1. CdSnSe$_{2}$ [P$\bar{4}$m2, tetragonal]: PBEsol (remark: doubtful: the cell is unstable against strain in DFT) second-order elastic constant C$_{11}$ 48.68 GPa, second-order elastic constant C$_{12}$ 32.86 GPa, second-order elastic constant C$_{13}$ 40.65 GPa, second-order elastic constant C$_{33}$ 53.76 GPa, second-order elastic constant C$_{44}$ -57.29 GPa
2. CrFeZnIn [P4mm, tetragonal]: SevenNet-0 (machine-learned potential) second-order elastic constant C$_{11}$ 84.50 GPa, second-order elastic constant C$_{12}$ 88.61 GPa, second-order elastic constant C$_{13}$ 71.38 GPa, second-order elastic constant C$_{33}$ 108.5 GPa, second-order elastic constant C$_{44}$ 30.61 GPa
3. body-centered cubic Ni: EAM (force field) (remark: doubtful: the cell is unstable against strain in DFT) second-order elastic constant C$_{11}$ 45.85 GPa, second-order elastic constant C$_{12}$ 114.0 GPa, second-order elastic constant C$_{44}$ 91.97 GPa
4. Mg$_{4}$Sb$_{2}$Se [P4/mmm, tetragonal]: PET-OMat-S (machine-learned potential) (remark: doubtful: the cell is unstable against strain in DFT) second-order elastic constant C$_{11}$ 79.18 GPa, second-order elastic constant C$_{12}$ 14.54 GPa, second-order elastic constant C$_{13}$ 16.78 GPa, second-order elastic constant C$_{33}$ 101.8 GPa, second-order elastic constant C$_{44}$ 21.50 GPa
5. Cu2FCl [P4/mmm]: PET-MAD-S 1.6 (machine-learned potential) second-order elastic constant C$_{11}$ 72.05 GPa, second-order elastic constant C$_{12}$ 68.19 GPa, second-order elastic constant C$_{13}$ 72.71 GPa, second-order elastic constant C$_{33}$ 162.0 GPa, second-order elastic constant C$_{44}$ -3.45 GPa
6. Ca3SiS [P3m1]: PET-OMat-S (machine-learned potential) (remark: doubtful: the cell is unstable against strain in DFT) second-order elastic constant C$_{11}$ 33.60 GPa, second-order elastic constant C$_{12}$ 46.61 GPa, second-order elastic constant C$_{13}$ -1.97 GPa, second-order elastic constant C$_{33}$ 34.14 GPa, second-order elastic constant C$_{44}$ -39.95 GPa
7. CdSiSb$_{2}$ [P4/mmm, tetragonal]: SevenNet-0 (machine-learned potential) second-order elastic constant C$_{11}$ 44.79 GPa, second-order elastic constant C$_{12}$ 27.51 GPa, second-order elastic constant C$_{13}$ 15.23 GPa, second-order elastic constant C$_{33}$ 24.90 GPa, second-order elastic constant C$_{44}$ -16.15 GPa
8. W [Fm$\bar{3}$m, cubic]: AM05 (remark: doubtful: the cell is unstable against strain in DFT) second-order elastic constant C$_{11}$ 82.16 GPa, second-order elastic constant C$_{12}$ 419.1 GPa, second-order elastic constant C$_{44}$ -137.6 GPa
9. LaLuO$_{3}$ [P3m1, trigonal]: SevenNet-l3i5+D3(BJ) (machine-learned potential) (remark: doubtful: the cell is unstable against strain in DFT) second-order elastic constant C$_{11}$ 201.6 GPa, second-order elastic constant C$_{12}$ 150.4 GPa, second-order elastic constant C$_{13}$ 84.68 GPa, second-order elastic constant C$_{33}$ 150.2 GPa, second-order elastic constant C$_{44}$ 64.18 GPa
10. CeTi [R$\bar{3}$m, rhombohedral]: PET-OMat-S (machine-learned potential) second-order elastic constant C$_{11}$ 102.2 GPa, second-order elastic constant C$_{12}$ 13.13 GPa, second-order elastic constant C$_{13}$ 53.30 GPa, second-order elastic constant C$_{33}$ 90.33 GPa, second-order elastic constant C$_{44}$ 3.28 GPa
11. AuLiGa$_{2}$ [Fm$\bar{3}$m, cubic]: MACE-MPA-0 (machine-learned potential) second-order elastic constant C$_{11}$ 55.59 GPa, second-order elastic constant C$_{12}$ 61.79 GPa, second-order elastic constant C$_{44}$ 26.29 GPa
12. InMnH$_{3}$ [R3m, rhombohedral]: PBEsol (remark: doubtful: the cell is unstable against strain in DFT) second-order elastic constant C$_{11}$ 169.3 GPa, second-order elastic constant C$_{12}$ 91.30 GPa, second-order elastic constant C$_{13}$ 87.35 GPa, second-order elastic constant C$_{33}$ 144.6 GPa, second-order elastic constant C$_{44}$ 3.45 GPa
13. RuNi$_{2}$Ga [Fm$\bar{3}$m, cubic]: PET-OMat-S (machine-learned potential) second-order elastic constant C$_{11}$ 150.1 GPa, second-order elastic constant C$_{12}$ 219.3 GPa, second-order elastic constant C$_{44}$ 88.12 GPa
14. SrSnO$_{2}$ [P4mm, tetragonal]: PET-OMat-S (machine-learned potential) (remark: doubtful: it relaxed to a cell whose proportions differ from the given one's by over 8%) second-order elastic constant C$_{11}$ 51.60 GPa, second-order elastic constant C$_{12}$ 80.03 GPa, second-order elastic constant C$_{13}$ 25.90 GPa, second-order elastic constant C$_{33}$ 14.59 GPa, second-order elastic constant C$_{44}$ 12.22 GPa
15. FeNiPBr [P3m1, trigonal]: MACE-MPA-0 (machine-learned potential) second-order elastic constant C$_{11}$ 109.9 GPa, second-order elastic constant C$_{12}$ 54.64 GPa, second-order elastic constant C$_{13}$ 13.25 GPa, second-order elastic constant C$_{33}$ 67.97 GPa, second-order elastic constant C$_{44}$ -28.26 GPa
16. NiZnNI [R3m, rhombohedral]: SevenNet-0 (machine-learned potential) second-order elastic constant C$_{11}$ 45.92 GPa, second-order elastic constant C$_{12}$ 71.77 GPa, second-order elastic constant C$_{13}$ 9.24 GPa, second-order elastic constant C$_{33}$ 54.68 GPa, second-order elastic constant C$_{44}$ 3.71 GPa
17. HfSiC$_{2}$ [R3m, rhombohedral]: PBEsol (remark: doubtful: the cell is unstable against strain in DFT) second-order elastic constant C$_{11}$ 295.0 GPa, second-order elastic constant C$_{12}$ 97.25 GPa, second-order elastic constant C$_{13}$ 99.33 GPa, second-order elastic constant C$_{33}$ 373.9 GPa, second-order elastic constant C$_{44}$ -10.81 GPa
18. AuPdIn [F$\bar{4}$3m, cubic]: PET-OMAD-S (machine-learned potential) second-order elastic constant C$_{11}$ 100.5 GPa, second-order elastic constant C$_{12}$ 117.3 GPa, second-order elastic constant C$_{44}$ -14.23 GPa
19. FeSi [P2$_{1}$3, cubic], constrained to the RuSi lattice: CHGNet 0.3.0 (machine-learned potential) second-order elastic constant C$_{11}$ 113.4 GPa, second-order elastic constant C$_{12}$ 121.8 GPa, second-order elastic constant C$_{44}$ 57.64 GPa [lab value: unstrained FeSi (P213): C11 = 316.7 GPa (single crystal, 300 K), C12 = 113 GPa (single crystal, 300 K), C44 = 139.2 GPa (single crystal, 6.5 K, ultrasonic pulse-echo)]
20. SrZnO$_{2}$ [P3m1, trigonal], 0.5 GPa: rigid-ion Morse (force field) (remark: doubtful: it relaxed to a cell whose proportions differ from the given one's by over 8%) second-order elastic constant C$_{11}$ 71.29 GPa, second-order elastic constant C$_{12}$ 51.14 GPa, second-order elastic constant C$_{13}$ 58.34 GPa, second-order elastic constant C$_{33}$ 177.0 GPa, second-order elastic constant C$_{44}$ -20.90 GPa
21. ZrSi4Ge5 [I-4m2]: PET-OMAD-S (machine-learned potential) second-order elastic constant C$_{11}$ 116.4 GPa, second-order elastic constant C$_{12}$ 33.22 GPa, second-order elastic constant C$_{13}$ 61.60 GPa, second-order elastic constant C$_{33}$ 121.3 GPa, second-order elastic constant C$_{44}$ -6.83 GPa
22. Sc$_{3}$BN$_{4}$ [R$\bar{3}$m, rhombohedral]: r2SCAN (remark: doubtful: the cell is unstable against strain in DFT) second-order elastic constant C$_{11}$ 95.21 GPa, second-order elastic constant C$_{12}$ 469.4 GPa, second-order elastic constant C$_{13}$ 110.8 GPa, second-order elastic constant C$_{33}$ 471.4 GPa, second-order elastic constant C$_{44}$ -35.87 GPa
23. TiNF [F$\bar{4}$3m, cubic]: r2SCAN (remark: doubtful: the cell is unstable against strain in DFT) second-order elastic constant C$_{11}$ 522.1 GPa, second-order elastic constant C$_{12}$ 80.75 GPa, second-order elastic constant C$_{44}$ -51.15 GPa
24. ZrBrCl [P4/nmm, tetragonal]: SevenNet-l3i5 (machine-learned potential) second-order elastic constant C$_{11}$ 42.35 GPa, second-order elastic constant C$_{12}$ 103.8 GPa, second-order elastic constant C$_{13}$ 31.31 GPa, second-order elastic constant C$_{33}$ 145.5 GPa, second-order elastic constant C$_{44}$ -4.58 GPa